Computed values

| compound | symmetry | functional | volume [Å³ per atom] | measured |
|---|---|---|---|---|
| rock-salt TiC | Fm-3m | rSCAN | 10 | volume 10.13 Å³/atom (diffraction) |
| ordered In0.25Ga0.75P | P3m1 | DFT-r2SCAN | 22 | - |